crystal, space group, case, method, remark, result, lab value
the reaction Ir(CH2CHCH2)(CO)3* → Ir(CH2CCH2)(CO)3* + H* on Si-terminated IrSi(011) (axes b < a < c), -, -, r2SCAN+rVV10//rev-vdW-DF2, this method puts whole depositions too far uphill, ΔE_rxn (species adsorbed separately) -0.46 eV, -
reaction of [GeF₅(OH)]²⁻ with HF in water to give [GeF₆]²⁻ and H₂O, -, -, PBE0-D3(BJ)/SMD//B3LYP-D4 with 12 explicit outer waters, "not checked against measurements, and ωB97M-V/SMD's mean absolute error on binding constants is 1.8 log units", log Keq at 25 °C 4.1, -
4H-silicon carbide, P6₃mc, "(Fᵢ + N_{C}) complex, 4H polytype, charge +1, spin 1/2, on the quasi-cubic site of C, about Cs symmetry, nucleus: C with 4 Si at 1.87 to 1.91 Å, 2.55 Å from the atom with the most spin, mean of 2 alike", HSE06, this charge is never the stable one, principal ¹³C hyperfine coupling constant of smallest magnitude 16.5 MHz; middle principal component of the carbon-13 HFC tensor (ordered by magnitude) 17.2 MHz; largest-magnitude principal value of the ¹³C hyperfine tensor 41.4 MHz; core polarisation term of the ¹³C isotropic HFCC -8.29 MHz, -
the aqueous reaction H2O2 + SnH3(SiH3) → H2O + SnH3(OSiH3), -, "undissociated molecules at 1 mol/L in pure water, no explicit solvent", LC-ωPBE-D3(BJ)/SMD//B3LYP-D4, checked against only a few measurements, reaction free energy at 25 °C -415.6 kJ mol⁻¹, -
gas-phase reaction InEt2(hmds) + NH3 → InEt(NH2)(hmds) + C2H6, -, hmds: bis(trimethylsilyl)amido, CCSD(T)//PBE0-D3(BJ), not checked against measurements; the barrier from the reactants' complex may be much higher, one-step activation enthalpy at 298 K relative to the separated reactants 85.6 kJ mol⁻¹, -
hydroxylated m-ZrO₂(1̄11) slab carrying 4.5 bridging OH per nm², -, "reaction O-[C3H9Si]* + Ru(EtCp)2 → O-Ru(EtCp)* + [C3H9Si]EtCp (Ru(EtCp)2 = bis(ethylcyclopentadienyl)ruthenium) at a full inhibitor layer of (dimethylamino)trimethylsilane (bound by SiMe3(NMe2) + H* → SiC3H9* + C2H7N; 3.0 per nm²), 1.33 nm² cell", optB88-vdW//r2SCAN+rVV10, "not checked against measurements; from a constrained structure, not a true saddle", apparent activation energy relative to the separated reactants 5.41 eV; activation energy from the adsorbed state 6.17 eV, -
gas-phase reaction Zn(nPr)Cl → ZnCl + nPr, -, -, a collision-limit estimate on PBE0-D3(BJ), not checked against measurements, common logarithm of an upper bound on the high-pressure-limit rate constant in s⁻¹ at 200 °C -12.3; common logarithm of an upper bound on the high-pressure-limit rate constant in s⁻¹ at 300 °C -6.9; common logarithm of an upper bound on the high-pressure-limit rate constant in s⁻¹ at 400 °C -3.1, -
ordered Hf₀.₅Zr₀.₅O₂, Pc, "Cu_{Hf}, polar orthorhombic phase, Hf and Zr in alternate (001) planes, charge -1, spin 1, about C1 symmetry, nucleus: Zr with 7 O at 2.04 to 2.28 Å, 3.5 Å from the atom with the most spin", DD-PBE0 on HSE06 geometries, hardly checked against measurements for such a metal; the isotropic part is numerically unsure by about 3 MHz; the isotropic part lacks core polarization, a_iso(⁹¹Zr) -4.08 MHz, -
gold, Fm3̄m, "exchange of a solute Ir atom with a neighboring Au vacancy, 2.92 Å jump with fractional vector 0, 0.5, 0.5", RPBE + a wind-force scattering model, the same calculation in r2SCAN missed its lab check; may depend on the cell's size, "wind effective valence times resistivity, K, with the current parallel to the atomic jump (negative sign for a wind force along the electron flow) -405 micro-ohm cm", -
Cu1 Ge6 Y2, Amm2, axes b < a < c, r2SCAN, -, unit cell dimension a 4.094 angstrom; cell length b 4.008 angstrom; c-axis length 21.331 angstrom, "a = 4.107, b = 3.995, c = 20.937 Å (polycrystal, powder X-ray diffraction, on the paper's own axes)"
an adatom of Se on free-standing monolayer GaSe, -, -, r2SCAN+rVV10 + spin-orbit coupling, the same atoms are lower as another defect; such values missed their lab check, E(+/0) - E_VBM -0.02 eV; E_CBM - E(+/0) 2.59 eV; vacuum-aligned ε(+1/0) -6.08 eV; E(0/-) - E_VBM 2.57 eV; E_CBM - E(0/-) 0.00 eV; vacuum-aligned ε(0/-1) -3.49 eV, -
gaseous RhCp(NH3)⁻, -, "doublet, rearranged, anion of: ammine(cyclopentadienyl)rhodium", ωB97X-D3(BJ), the ion is at best metastable, charge on the Rh atom from Hirshfeld population analysis (HPA) -0.23 e; Rh Hirshfeld spin population 0.97, -